{"compound": "Ga1 N4 Sc2 Y1", "space_group": "Pmm2", "method": "PBEsol", "calculated band gap E_g [eV]": 2.35}
{"compound": "As1 Si1 Sr1 Zn2", "space_group": "I4mm", "method": "HSE12s", "calculated band gap E_g [eV]": 0.00}
{"compound": "Al1 B2 N3", "space_group": "Cm", "system": "pressurized to 8 GPa", "method": "DD-r²SCANH", "calculated band gap E_g [eV]": 4.70}
{"compound": "Ge4 Se1 Te3", "space_group": "Cmmm", "method": "r2SCAN", "remark": "doubtful: so small a gap may close between the k-points", "calculated band gap E_g [eV]": 0.09}
{"compound": "c-trizirconium tetranitride", "space_group": "I4̄3d", "method": "TASK", "calculated band gap E_g [eV]": 1.27, "measured": "band gap 1.6 eV (cubic Th3P4 type, direct; spectroscopy combined with theory, soft X-ray spectroscopy)"}
{"compound": "Se3 Sn1 Tl1", "space_group": "P3̄1m", "method": "r²SCAN+D3(BJ)", "calculated band gap E_g [eV]": 0.00}
{"compound": "Ag1 Cu1 Ga2 S1 Se1 Te2", "space_group": "P1", "method": "LDA", "calculated band gap E_g [eV]": 0.19}
{"compound": "Al3 Ga1 N4", "space_group": "P3m1", "system": "+0.75% [0001] uniaxial strain", "method": "TASK", "calculated band gap E_g [eV]": 4.66, "measured": "Al3 Ga1 N4 (alloy, P63mc): band gap 5.2 eV (film, doped, 295 K, photoluminescence)"}
{"compound": "Cu3 F2 Se1", "space_group": "Immm", "method": "HISS", "calculated band gap E_g [eV]": 0.00}
{"compound": "RbCrTeS", "space_group": "Cm", "method": "HSE12", "calculated band gap E_g [eV]": 1.62}
{"compound": "In2 S3 Sb2 Se3", "space_group": "R3m", "system": "+2% (0001) biaxial strain", "method": "HSE06+D3(BJ)", "calculated band gap E_g [eV]": 1.22}
{"compound": "Zr2SiAsTe2", "space_group": "P-4m2", "system": "+2.25% biaxial strain in the (001) plane, other dimensions held", "method": "HSE06+D3(BJ)", "calculated band gap E_g [eV]": 0.00}
{"compound": "Hf1 O1 V2", "space_group": "Cmmm", "method": "r²SCAN+SOC", "calculated band gap E_g [eV]": 0.00}
{"compound": "Fe2 I1 Li1 O6", "space_group": "R3", "method": "HISS", "calculated band gap E_g [eV]": 3.87}
{"compound": "Si3 Sn1", "space_group": "R3m", "method": "HSE06", "calculated band gap E_g [eV]": 0.54}
{"compound": "barium zinc oxide (BaZnO₂)", "space_group": "Cmcm", "method": "HSE06", "calculated band gap E_g [eV]": 3.85}